double perovskite Sr$_2$CaTeO$_6$ was studied in DD-r2SCANH with spin-orbit coupling, where its theoretical band gap equals 6.96 eV. In the lab, Sr2CaTeO6 (P21/c) shows a band gap of 3.75 eV (monoclinic double perovskite, ceramic, UV-vis diffuse reflectance).

Within G₀W₀@r2SCAN, potassium tellurite (K$_2$TeO$_3$) (P$\bar{3}$, #147) is found to have a theoretical excess of the least direct gap over the band gap by G0W0, before the exciton of 0.23 eV.

Ca$_3$SnH$_2$ (Cmcm, #63) was studied in r2SCAN, where its volume equals 21.9 Å³ per atom. Experiment gives it a volume of 21.93 Å³/atom (296 K, diffraction).

Zn$_2$WO$_4$ (Imm2, #44) (wavelength: 248) was studied in HSE06, where its refractive index at 248 nm on HSE06's bands equals 2.69 and its birefringence at 248 nm on HSE06's bands equals 0.499.

GdCo2In (Pmma) was studied in r2SCAN+DMFT at 600 K with a fixed double counting, paramagnetic, with an assumed rate for phonons, where its resistivity at 600 K by DMFT equals 75.3 μΩ cm.

Within the bands' velocities (r2SCAN, with PBEsol's spin-orbit correction), ZrIrSi (Pnma) is found to have a plasma energy in r2SCAN of 2.71 eV.

Within HSE06, tetragonal calcium titanate (I4/mcm, #140) is found to have an energy of formation of -3.26 eV per atom. In experiments on CaTiO3 (Pnma), the formation enthalpy is -1660.6 kJ/mol (298 K).

Within r2SCAN, from the optical spectrum, Zr$_3$AlC (Cmcm, #63) is found to have a plasma energy of the free electrons of 3.73 eV.

Ba$_2$Sc$_2$O$_5$ (Pbam, #55) was studied in r2SCAN, where its density equals 5.24 g/cm³, its energy above competing phases equals 18 meV/atom and its cohesive energy equals 6.35 eV/atom.

Ti$_4$CN$_3$ (Pm$\bar{3}$m, #221) (spin-orbit: if heavy) was studied in r2SCAN, where its resistivity at 300 K of a square wire 8 nm wide in r2SCAN, with any correction for spin-orbit coupling equals 23.5 μΩ cm.

Within r2SCAN+rVV10, the (102) surface of AgHg2AlTe4 (I-4) is found to have a surface energy of 0.35 J/m².

Within r2SCAN, ScInF6 (R-3) is found to have an energy of formation of -3.53 eV per atom.